compound; symmetry; case; measured; functional; remark; result
ZnNiCo2N; P4/mmm; -; -; HSE06; -; "isotropic aggregate V_S 3.034 km s⁻¹; Debye temperature (elastic) 456.4 K"
ZnAgIn2Ba; I4mm; lattice parameters set to BaMg2AgZn values; -; AM05; -; average DOS within approximately ±0.2 eV of the Fermi level 0.527 states/eV per atom
tetragonal KN3; I4/mcm; -; formation enthalpy = -0.33 kcal/mol; vdW-DF-cx; -; formation energy per atom -0.41 eV atom⁻¹
HfCu2Se3; P21/m; -; -; PBEsol; without LO-TO splitting; maximum zone-center phonon frequency (no LO-TO splitting) 259 1/cm
MgTaCu2; Pmmm; -; -; PBEsol; -; "mass density 9.402 g/cm^3; mean nearest-neighbour distance 2.703 Å; unit cell dimension a 2.840 Å; lattice parameter b 2.879 Å; lattice parameter c 7.178 Å; ⟨d_NN⟩ (Cu site, 12-fold coordination) 2.756 Å"
Zn2SeTe; R3m; (0001) plane strained biaxially by +3%; -; r2SCAN; -; "strain-induced change in total energy 15.02 meV atom⁻¹; mean biaxial stress (tension positive) 3.104 GPa"
Nb2NaLiSe6; Pmm2; -; -; HISS; -; computed bandgap energy 0.00 eV
GdOH; P4/nmm; -; -; HSE06; -; volume per atom 11.3 Å³/atom
WZn; P21/m; -; -; r2SCAN+rVV10; -; average DOS within approximately ±0.2 eV of the Fermi level 0.297 states/eV per atom
AuCo3FeTi; R3m; -; -; MACE-MPA-0 (machine-learned potential); -; volume per atom 12.9 Å³/atom
Al2BP2As; I-4m2; +2% strain along the [100] axis, no transverse cell relaxation; -; TASK; -; computed bandgap energy 1.27 eV
trigonal BaSi2; P-3m1; at 1 GPa; BaSi2 (Pnma) at ambient pressure: longitudinal speed of sound = 4.1 km/s (measured sound velocity); r2SCAN; -; "stiffness matrix element C13 32.10 GPa; stiffness matrix element C33 89.13 GPa; stiffness matrix element C44 54.17 GPa; Poisson's ratio (Voigt–Reuss–Hill average) 0.210; longitudinal acoustic velocity (polycrystalline average) 5.230 km s⁻¹; isotropic aggregate V_S 3.170 km s⁻¹"
Mn3Nb2Si; R-3m; -; -; PBEsol+DMFT; -; "largest persistent d-electron local moment in the paramagnet 1.152 μ_B; largest instantaneous d-shell moment m_inst 2.282 μ_B; ratio of the quasiparticle effective mass to the band mass 2.376"
SnCd5S5Te; P3m1; -; -; HSE06; -; volume per atom 22.5 Å³/atom
MnCu2SbS4; I-42m; -; -; MACE-MPA-0 (machine-learned potential); -; bulk modulus K 58 GPa
Cd3PtBa; I4mm; lattice parameters set to BaPtIn3 values; -; SevenNet-l3i5 (machine-learned potential); -; wavenumber of the lowest-lying optical phonon at the Brillouin zone centre (negative if imaginary) 36.10 1/cm
Co3V2; I4/mmm; -; -; r2SCAN+rVV10; doubtful; magnetic moment per atom 0.39 Bohr magnetons per atom
ZrSmBa2O6; C2/m; -; -; MACE-MPA-0 (machine-learned potential); -; bulk modulus K 101 GPa
Bi4S4Br2ICl; Fmm2; -; -; SCAN+rVV10; -; electron effective mass 0.18 mₑ
SnGdC; P4/nmm; -; -; PBEsol; without LO-TO splitting; maximum zone-center phonon frequency (no LO-TO splitting) 465 1/cm
WCrV; I4mm; -; -; r2SCAN+rVV10; -; "average DOS within approximately ±0.2 eV of the Fermi level 0.454 states/eV per atom; average electron speed at the Fermi level 6.135 10⁵ m/s"
wurtzite BP; P63mc; -; BP (F-43m): smallest direct gap = 4.25 eV (film, photo- and electroreflectance); r2SCAN+D3(BJ); -; computed min. direct gap 2.943 eV
YScAl2O6; R-3; -; -; r2SCAN; -; "average ε_∞ 3.501; long-wavelength index of refraction (isotropic average) 1.871; signed birefringence (n_ε − n_ω) 0.015"
Zn3Hg3Mg2Se8; P3m1; -; -; B1WC; -; computed bandgap energy 0.86 eV